First-principles data

Calculations on Ba2IrAu (R3m) (-2.4% (0001) biaxial strain) with SevenNet-l3i5 (machine-learned potential) yield a cell volume per atom of 36.9 A^3/atom. With B3LYP, we obtain for CaOF (C2/m) (biaxially strained by +3.6% in the (001) plane, cell otherwise fixed) a calculated bandgap energy of 5.84 eV. Calculations on SrCaSe4 (P4/nbm) with r²SCAN (remark: doubtful: two programs disagree under PBEsol) yield an optical constant k at λ = 589 nm of 0.103. With HSE06, we obtain for CuAlTiSe4 (I-4) an E_f of -0.89 eV/atom. With HSEsol, we obtain for bismuth diselenide (C2/m) a calculated smallest direct gap of 1.243 eV. With r2SCAN+D3(BJ), we obtain for Ta3ReS6Se2 (Imm2) (-1.5% (010) biaxial strain) a cell volume per atom of 19.1 A^3/atom. With MS1, we obtain for SrBi2O6 (P-31m) a median of the optical transition energies of 7.139 eV. With rVV10, we obtain for C20H12As4S4 (C2/c) a cell volume per atom of 13.5 A^3/atom. Calculations on YLaAl4 (F-43m) with HSE06 (remark: doubtful: it includes the strain energy of another functional's geometry) yield an E_f of -0.57 eV/atom. In experiments on RbAg3S2 (C2/m), the volume is 23.08 Å³/atom (diffraction). With SCAN, we obtain for RbAg3S2 (C2/m) a cell volume per atom of 22.9 A^3/atom. With HSE06, we obtain for Mg4SeSTe2 (P1) a calculated bandgap energy of 2.76 eV. With EAM (force field), we obtain for Cu3FePdNi3 (P4mm) (remark: without LO-TO splitting) a highest-frequency Γ mode without LO–TO splitting of 288 cm-1. As measured, CdS (P63mc) has a formation enthalpy of -144 kJ/mol, or -0.746 eV/atom (298 K). With HSE06, we obtain for cadmium sulfide (Cmcm) (remark: doubtful: it includes the strain energy of another functional's geometry) an E_f of -0.54 eV/atom. Calculations on iron indium sulfide (I-4) (-1% (110) biaxial strain) with vdW-DF2 yield a magnetic moment of 0.57 Bohr magnetons per atom. Calculations on PbBi2S4 (R-3m) with r2SCAN+rVV10 yield an orientationally averaged effective hole mass (harmonic average) of 0.661 m_e, a Voigt–Reuss–Hill shear modulus of 23.25 GPa, an E_Hill of 58.18 GPa, a single-crystal elastic constant C11 of 94.64 GPa and a single-crystal elastic constant C12 of 27.90 GPa. With B3PW91, we obtain for Cs4CuAgAs2 (C2/m) a calculated bandgap energy of 2.10 eV. Calculations on Zr3NbMg2C2 (P-3m1) (ordering with P3m1 symmetry, 0% of pairs unlike) with r2SCAN+SOC yield a D(E) averaged from about 0.4 eV below to about 0.4 eV above E_F of 0.641 states/eV per atom and an E − E(P3m1 order, 17% unlike pairs) of 0.614 meV per atom. Calculations on SrCaSnPbTe4 (P2/m) (+3% uniaxial strain along [010]) with LDA (VWN) yield a calculated bandgap energy of 1.07 eV. Calculations on SrCaHf2O6 (P4/mmm) (on the lattice of SrPbHf2O6) with r²SCAN yield an avg. NN distance r_NN of 2.220 angstrom and an average of the 12 shortest interatomic distances from the Ca site of 2.892 angstrom. With HSE06, we obtain for Zr4Cu3Ni5Sn4 (P-43m) a calculated bandgap energy of 0.00 eV. Calculations on Hf2MnIr2NiAl2 (P-4m2) with r²SCAN yield an E_f of -0.77 eV/atom. Calculations on CrIr2 (I4/mmm) with PBEsol yield a density of 18.35 g/cm³, an avg. NN distance r_NN of 2.576 angstrom, an a-axis length of 2.669 angstrom, a lattice constant c of 11.09 angstrom and an average of the 12 shortest interatomic distances from the Ir site of 2.674 angstrom. Calculations on Zr4CoPt3Ge4 (Pm) with AM05 yield a D(E) averaged from about 0.4 eV below to about 0.4 eV above E_F of 0.527 states/eV per atom. Calculations on RbAuF6 (R-3) (-0.5% (0001) biaxial strain) with vdW-DF-C09 yield a calculated bandgap energy of 1.91 eV. With r²SCAN, we obtain for LaWO4 (C2/c) (+2% (010) biaxial strain) a cell volume per atom of 13.9 A^3/atom. Calculations on Cd3Se2Te (P2/m) with r²SCAN yield a cell volume per atom of 24.9 A^3/atom. Calculations on CoCu7 (Fm-3m) with PET-OMat-S (machine-learned potential) (remark: not the ground state) yield a cell volume per atom of 11.7 A^3/atom. With HSE06, we obtain for CdHgZn2Te4 (Pm) (-1.2% biaxial strain in the (001) plane) a calculated bandgap energy of 1.27 eV. With mBJ, we obtain for In2TeSe (Fmmm) (-0.75% (010) biaxial strain) a calculated smallest direct gap of 0.266 eV. Calculations on TiNi4Pt (F-43m) (at 10 GPa) with MGGAC yield a D(E) averaged from about 0.2 eV below to about 0.2 eV above E_F of 0.824 states/eV per atom. With PBEsol0, we obtain for In7GaTe3Se5 (P3m1) (at 4.5 GPa) a calculated bandgap energy of 1.29 eV. Calculations on ZrMn6GaSn5 (P-6m2) with r²SCAN yield a single-crystal elastic constant C13 of 36.05 GPa, a single-crystal elastic constant C33 of 179.1 GPa, a single-crystal elastic constant C44 of 49.42 GPa, a max. atomic spin moment m_s of 3.741 Bohr magnetons, an isotropic Poisson ratio (VRH) of 0.207 and an aggregate compressional wave velocity V_P of 4.457 km s⁻¹.